PET-MAD-S 1.6 (machine-learned potential) run on zinc-blende tin carbide finished: atomic volume = 16.1 Å^3/atom
HSE06 run on ZrGaAl2 in I4/mmm, No. 139, pressurized to 20 GPa finished: atomic volume = 15.2 Å^3/atom
r²SCAN run on AgCaAsO4 in I-4, No. 82 finished: atomic volume = 17.5 Å^3/atom
AM05 run on NaHS in P21/m finished: atomic volume = 17.2 Å^3/atom
MS-B86bl run on Hf3FeAl4 in P4/mmm, No. 123 finished: atomic volume = 16.8 Å^3/atom
HISS run on La4Zr in R-3m, No. 166, pressurized to 2 GPa finished: atomic volume = 33.1 Å^3/atom
r²SCAN run on SrCaAl4O8 in Pm finished: atomic volume = 10.7 Å^3/atom
MS0 run on LaNi2P2 in I4/mmm, No. 139, pressurized to 2.5 GPa finished: atomic volume = 14.9 Å^3/atom [measured: LaNi2P2 (I4/mmm) at ambient pressure: volume = 15.47 Å³/atom (diffraction)]
PBEsol run on SnPb2SSeTe in Amm2 finished: atomic volume = 28.6 Å^3/atom
vdW-DF-C09 run on SrPb2Bi in P4/mmm, +0.8% biaxial strain in the (110) plane finished: atomic volume = 31.2 Å^3/atom
PBEsol run on Ag4TeS7 in P1, +2.4% biaxial strain in the (001) plane finished: atomic volume = 21.8 Å^3/atom
LDA run on CaCu2SiAs in I4mm, No. 107 finished: atomic volume = 15.9 Å^3/atom
PET-OMat-S (machine-learned potential) run on L12 Ni3Co finished: atomic volume = 10.8 Å^3/atom
rev-vdW-DF2 run on La2PtS in R-3m finished: atomic volume = 27.2 Å^3/atom
vdW-DF3-opt1 run on Ta2ZrMoP4 in P3m1 finished: atomic volume = 16.0 Å^3/atom
r²SCAN run on Na2SnTeO6 in R-3, No. 148 finished: atomic volume = 11.6 Å^3/atom [measured: Na2SnTeO6 (P21/c): volume = 11.35 Å³/atom (diffraction)]